First-principles data

compound, symmetry, system, functional, result, lab value
ordered Mg0.75Cd0.25Te, "P-43m, cubic", -, M11, computed lowest direct bandgap 6.989 eV, "Mg0.75Cd0.25Te (alloy, F-43m): band gap = 2.8 eV (film)"
Ba2Mg2P2O, P63/mmc, -, HSE06 hybrid DFT, computed lowest direct bandgap 2.184 eV, -
Na2ZnMgF6, "Fm-3m, cubic", -, DD-PBE0, computed lowest direct bandgap 11.26 eV, -
ordered MgS0.2Se0.8, "Immm, orthorhombic", -, r²SCAN+rVV10, computed lowest direct bandgap 2.447 eV, -
ZrSrO2S, "P4mm, tetragonal", -, PBE0-1/3, computed lowest direct bandgap 6.110 eV, -
ReO3-type calcium zirconium hexafluoride, -, "biaxial ε_∥ = +1.6%, (001) plane", rMS-RPBEl, computed lowest direct bandgap 7.111 eV, -
ZrSr6O8, "Fm-3m, cubic", external pressure of 4 GPa, HSE06 hybrid DFT, computed lowest direct bandgap 5.456 eV, -
YCuSe2, "P3m1, trigonal", -, HSE06 hybrid DFT, computed lowest direct bandgap 1.390 eV, -
SrSe3, "Pc, monoclinic", -, HSE06 hybrid DFT, computed lowest direct bandgap 1.460 eV; harmonic mean of the directional hole effective masses 0.561 m0, -
BaBiO2Cl, Cmcm, -, r2SCAN meta-GGA, computed lowest direct bandgap 3.719 eV, "band gap = 3.71 eV (powder, UV-vis diffuse reflectance)"
SrBa2SeO6, "Fm-3m, cubic", -, r²SCAN+D4, computed lowest direct bandgap 3.456 eV, -
RuPSe, "P21/c, monoclinic", "biaxial ε_∥ = +1.5%, (001) plane", DFT-LDA, computed lowest direct bandgap 0.795 eV, -